Computed values

Ti2TaWN4 [P3m1], +1.5% biaxial strain in the (0001) plane / GGA-PBEsol / DOS within ~0.2 eV of E_F 0.415 states/eV per atom / E(ε) − E(0) 9.975 meV/atom / average in-plane normal stress (+ tensile, − compressive) 10.64 GPa
indium monosulfide [P-6m2, #187], (0001) plane strained biaxially by +1.5% / PBE+D3(BJ) (remark: without LO-TO splitting) / highest-frequency Γ mode without LO–TO splitting 282 cm⁻¹; vs experiment: unstrained InS (Pnnm): highest zone-centre phonon = 317.6 cm⁻¹ (single crystal, 300 K, Raman scattering)